DFT results

| Formula | Symmetry | System | Method | Computed band gap [eV] | experimental value |
|---|---|---|---|---|---|
| rhombohedral SrAl2ZrO6 | No. 155 | - | GGA-PBE | 3.58 | - |
| AlH3 | R-3c | - | LDA | 2.13 | optical gap 3.72 eV (powder, UV-vis diffuse reflectance absorption edge) |
| hexagonal TaMoS2Se2 | No. 187 | - | RPBE | 0.00 | - |
| orthorhombic ordered Ge0.25Si0.75O2 | No. 65 | - | HSE06@PBE | 5.55 | - |
| trigonal Hf2ZrS6 | No. 164 | -2.25% equibiaxial strain in (0001) | PBE+D3(BJ) | 0.60 | - |
| trigonal PbCdS2 | No. 156 | - | HSE06@PBE | 1.83 | - |
| tetragonal WO3 | P4/ncc | - | LDA | 1.00 | WO3 (γ, monoclinic I): band gap 2.6 eV (298 K) |
| rhombohedral Ga8P3NAs4 | No. 160 | -0.75% equibiaxial strain in (0001) | GGA-PBE | 0.00 | - |